Simulation summary

At the PBEsol level, RuNiPtAl (F-43m) shows an atomic volume of 13 A^3/atom.
According to rVV10, Bi2Se2Te (R3m) has an atomic volume of 32 A^3/atom. Experimentally, Bi2Se2Te (R-3m) has a volume of 29.43 Å³/atom (diffraction).
According to r2SCAN+D3(BJ)-ATM, C4H6N6O3 (C2/c) (at 4 GPa) has an atomic volume of 8 A^3/atom. As measured, C4H6N6O3 (C2/c) at ambient pressure has a volume of 9.76 Å³/atom (100 K, diffraction).
According to PBEsol, VNi (R-3m) has an atomic volume of 12 A^3/atom.
According to PET-MAD-S 1.6 (machine-learned potential), Ni3AgCuGa3 (Pmm2) (at 4 GPa) has an atomic volume of 13 A^3/atom.
At the GFN1-xTB (tight binding) level, Ge2Si2C (Imm2) (at 12 GPa) shows an atomic volume of 17 A^3/atom.
At the HSE06 level, VRh3 (Pm-3m) shows an atomic volume of 13 A^3/atom. Experimentally, it has a volume of 13.55 Å³/atom (diffraction).
At the PBEsol level, TiPtO4 (Imm2) shows an atomic volume of 11 A^3/atom.